First-principles data

| Crystal | Symmetry | experimental value | Method | Average volume per atom [Å3/atom] |
|---|---|---|---|---|
| Zn2SiO4 | P4122 | Zn2SiO4 (R-3): volume 12.42 Å³/atom (diffraction) | r²SCAN | 9.7 |
| K8Sr8Zr3Ti5Ru8O48 | R3m | - | r²SCAN | 12.3 |
| monoclinic Ni2ZrS4 | #10 | - | r2SCAN+rVV10 | 17.3 |
| monoclinic MnScO3 | #9 | - | r2SCAN+U | 11.0 |
| Sn2MoTe5 | P-3m1 | - | r2SCAN+rVV10 | 30.3 |
| orthorhombic Al2(CO3)2(O2) | #55 | - | r2SCAN+rVV10 | 12.3 |
| rhombohedral Ca3LaHfTa3O14 | #166 | - | r²SCAN | 13.3 |
| tetragonal Rb2MgBr4 | #139 | - | r2SCAN+rVV10 | 33.4 |
| Fe3InO6 | Ia-3 | - | r2SCAN+U | 11.1 |
| monoclinic FeReF7 | #4 | - | r2SCAN+U+rVV10 | 13.3 |
| hexagonal K2NaP | #194 | - | r²SCAN | 30.2 |
| trigonal TaFe2Rh | #156 | - | r²SCAN | 13.7 |
| orthorhombic SnSi6 | #65 | - | r²SCAN | 21.2 |
| triclinic FeRhO2(SO4) | #1 | - | r2SCAN+U+rVV10 | 10.8 |
| trigonal MoGaB | #164 | - | r²SCAN | 12.5 |
| hexagonal Fe12Co2P7 | #174 | - | r²SCAN | 10.9 |
| orthorhombic V3Cu2 | #69 | - | r²SCAN | 12.5 |
| Mn2WO5 | Cc | - | r2SCAN+U | 12.0 |
| tetragonal Sr3NiO4 | #139 | - | r2SCAN+U | 15.2 |
| trigonal Cu2Zn3O4 | #164 | - | r²SCAN | 9.9 |
| monoclinic RuV2O7 | #15 | - | r2SCAN+rVV10 | 10.2 |
| orthorhombic CuIrO3 | #65 | - | r²SCAN | 11.2 |
| tetragonal HfVFeC | #99 | - | r²SCAN | 13.1 |
| orthorhombic MgCo2O3 | #71 | - | r2SCAN+U | 9.5 |